rhombohedral Sr-Ni-Au-Zn compound SrNiAuZn (space group R3m) was studied in DFT-HSE06, where its volume equals 21.9 Å³ per atom.
Within DFT-PBEsol, tetragonal Zn-Sc-Os compound Zn$_{3}$Sc$_{2}$Os (space group P4/mmm) is found to have a volume of 16.2 Å³ per atom.
Within PET-OMAD-S (machine-learned potential), Sr2Mg3AsP7 (space group Cm) is found to have a volume of 20.9 Å³ per atom.
AlB2-type CrB$_{2}$ ((11$\bar{2}$0) plane strained biaxially by +0.75%) was studied in MACE-MPA-0 (machine-learned potential), where its volume equals 7.6 Å³ per atom. Experiment gives unstrained CrB2 (P6/mmm) a volume of 7.82 Å³/atom (diffraction).
Within r2SCAN-L, WC-type ZrSe (space group P$\bar{6}$m2) is found to have a volume of 20.2 Å³ per atom.
tetragonal Mo-Ru-Ni compound Mo$_{2}$RuNi (space group P4/mmm) was studied in BLYP, where its volume equals 14.6 Å³ per atom.
V2Ir3 (space group I4/mmm) was studied in AM05, where its volume equals 13.8 Å³ per atom.
rhombohedral cesium yttrium thallium iodide CsYTl$_{2}$I$_{6}$ (space group R3) was studied in r2SCAN+SOC, where its volume equals 50.3 Å³ per atom.
Within DFT (LDA), tetragonal Hf-Zr compound HfZr$_{4}$ (space group I4/m) is found to have a volume of 21.4 Å³ per atom.
Within DFT-PBEsol, NaCl-type ScS ([001] axis strained uniaxially by -2.25%) is found to have a volume of 16.7 Å³ per atom. Experimentally, unstrained ScS (Fm-3m) has a volume of 17.23 Å³/atom (diffraction).
PdTeSe (space group P21/m) was studied in DFT-r2SCAN, where its volume equals 22.7 Å³ per atom.
Within PET-OMat-S (machine-learned potential), tetragonal iron arsenide FeAs$_{2}$ (space group I4/mcm) is found to have a volume of 15.0 Å³ per atom. When FeAs2 (Pnnm) is measured, the volume is 15.24 Å³/atom (diffraction).